CdCrF6 (R-3): calculated and measured properties

Volume. Measurements give 13.42 Å³/atom (diffraction). Calculations give 14.66 Å³/atom with hybrid DFT (HSE06), 13.31 Å³/atom with r²SCAN+U, 12.23 Å³/atom with LDA+U, 12.69 Å³/atom with r²SCAN+rVV10, 14.81 Å³/atom with HISS, 13.31 Å³/atom with DFT (r2SCAN), 15.25 Å³/atom with PET-OMat-S (machine-learned potential), 14.85 Å³/atom with DFT-PBE, 13.62 Å³/atom with DFT-PBEsol and 14.06 Å³/atom with B1WC.

Lattice constant c. In the lab it is 14.075 Å (diffraction). Calculations give 14.08 Å with DFT (r2SCAN) and 14.02 Å with DFT-PBEsol.

Lattice constant a. Experiment gives 5.14 Å. Calculations give 5.188 Å with DFT-PBEsol and 5.119 Å with DFT (r2SCAN).